Calculated properties

| compound | space group | theory | result | lab value |
|---|---|---|---|---|
| ordered VNiSn0.25Si0.75 | No. 215 | DFT-PBE | a-axis length 5.587 Å; D_calc 6.108 g/cm^3; nearest-neighbor distance averaged over all atoms 2.375 Å | - |
| Li2AgSn2 | No. 141 | DFT-PBEsol | a-axis length 4.551 Å; c 19.80 Å; D_calc 5.817 g/cm^3; nearest-neighbor distance averaged over all atoms 2.734 Å | a = 4.563, c = 20.182 Å (single crystal, single-crystal X-ray diffraction) |